Calculated properties

According to r²SCAN, Pb3Sc2O5F2 (I4/mmm) (remark: doubtful) has an electron band mass of 0.43 m_0.
At the PBEsol level, Hg2SeTe (P3m1, No. 156) (+2.4% axial strain along [11-20] at fixed cross-section) shows a strain energy per atom of 3.362 meV/atom and a σ_uniaxial (tensile > 0) of 1.454 GPa.
According to r²SCAN, cristobalite-type BPO4 (I-4) has a K0 of 64 GPa. Experimentally, BPO4 (I-4) has a bulk modulus of 56 GPa (powder, high-pressure X-ray diffraction).
At the optB88-vdW level, SnSeTe (P3m1, No. 156) shows a DOS within ~0.2 eV of EF of 0.597 states/eV per atom, a Fermi-surface average of vF of 6.352 10⁵ m/s, a Hill-averaged shear modulus GH of 9.31 GPa, a polycrystalline Young's modulus (Hill) of 26.22 GPa, a c11 of 72.00 GPa and a c12 of 32.52 GPa.
According to LDA, Na2MgMn3O8 (R-3m, No. 166) has a net spin moment of 0.6 Bohr magnetons per atom.
At the PBEsol level, K4ZnP2 (R-3m, No. 166) (+1.5% (0001) biaxial strain) shows a strain energy per atom of 1.860 meV/atom and a mean in-plane normal stress in the tension-positive convention of 0.580 GPa.
According to SevenNet-l3i5 (machine-learned potential), B2 TiRu (Pm-3m) (+1% uniaxial strain along [001]) has an average volume per atom of 15 Å³ per atom. In the lab, unstrained TiRu (Pm-3m) shows a volume of 14.47 Å³/atom (diffraction).
At the PBE level, SiGe (P3m1) (remark: doubtful) shows an electron band mass of 0.18 m_0.
At the SevenNet-0 (machine-learned potential) level, Bi2TaNbO8 (Pm) shows an enthalpy of formation of -2.0 eV per atom.
At the PBE level, Al8P2As3Sb3 (P3m1, No. 156) (+2.4% axial strain along [0001] at fixed cross-section) shows a strain energy per atom of 5.678 meV/atom and a σ_uniaxial (tensile > 0) of 3.005 GPa.
According to PBE, TlTe (I4/mcm) has an average volume per atom of 35 Å³ per atom. In experiments on TlTe (P42/nmc), the volume is 31.97 Å³/atom (diffraction).
According to MACE-MPA-0 (machine-learned potential), Sc2CO (P-6m2, No. 187) has an enthalpy of formation of -1.9 eV per atom.